Calculated properties

Compound; Symmetry; System; Functional; Remark; Result; experimental value
rhombohedral CsMnCl3; R-3m; -; DFT (PBEsol); not the ground state; volume per atom 26.9 Å^3/atom; volume = 27.94 Å³/atom (diffraction)
monoclinic Ge3Si; C2/m; -; GFN1-xTB (tight binding); without LO-TO splitting; maximum zone-center phonon frequency (no LO-TO splitting) 423 1/cm; -
tetragonal KLaSn2O6; P4/mmm; +1% biaxial strain in the (001) plane; DFT (PBE); -; calculated energy band gap 0.99 eV; -
WRuIrCo; Pmmm; +0.75% uniaxial strain along [100]; DFT (PBEsol); -; "a 3.738 Å; b-axis lattice constant 3.726 Å; c-axis length 3.807 Å; crystal density 16.79 g/cc; mean NN distance 2.639 Å; min. Ir–1NN distance 2.639 Å"; -